DFT results

BaLa6ThAs7S in P4/mmm / r2SCAN+rVV10 / volume 29.4 Å³ per atom
titanium(IV) oxide (TiO2) in I4/mmm / r²SCAN / density 3.73 g/cm³ / energy above competing phases 44 meV/atom / cohesive energy 6.74 eV/atom; vs measured: TiO2 (rutile, P42/mnm): density 4.26 g/cm³ (specific gravity), cohesive energy 6.63 eV per atom
Li2LaCoH8 in P-3m1 / r²SCAN / volume 8.6 Å³ per atom
nickel hexathiohypodiphosphate (NiPS3) in C2/m, (001)-oriented surface / r2SCAN+rVV10 / semilocal electron affinity 4.65 eV / semilocal ionisation energy 6.20 eV; vs measured: NiPS3 (C2/m): ionisation energy 6.2 eV (UV photoelectron spectroscopy)
NiCo3Ge6Te6 in R-3 / r²SCAN / bulk modulus 87 GPa
Ni10Pt6SiTe31 in P3m1, (0001)-oriented surface / the study of adsorption in HSE06 (starting from r2SCAN's structures) / adsorption energy of H by HSE06 -0.62 eV / adsorption energy of S by HSE06 -0.39 eV / adsorption energy of H less that of S by HSE06 -0.23 eV
K2PdSb2 in Cmcm, (010)-oriented surface / r2SCAN+rVV10 / surface energy 0.28 J/m²
Cu2ThTi2O7 in P42212, (110)-oriented surface / r²SCAN / surface energy 1.09 J/m²
Th5Ge3 in P63/mcm / r²SCAN / bulk modulus 84 GPa
InTaF6 in R-3 / HSE06 / theoretical band gap 4.86 eV
xenotime-type holmium(III) arsenate / r2SCAN+rVV10 (remark: 4f moments left out) / magnetic moment 0.00 μB per atom
zirconium(IV) oxide (ZrO2) in P-3m1, O vacancy / the study of a defect in DD-RSH-CAM (with r2SCAN+rVV10's lattice and size correction) / anion vacancy's donor level below the conduction-band bottom, by DD-RSH-CAM 1.29 eV / defect's acceptor level by DD-RSH-CAM, above the valence-band top 6.15 eV / defect's deepest level by DD-RSH-CAM, from the nearer band edge 1.93 eV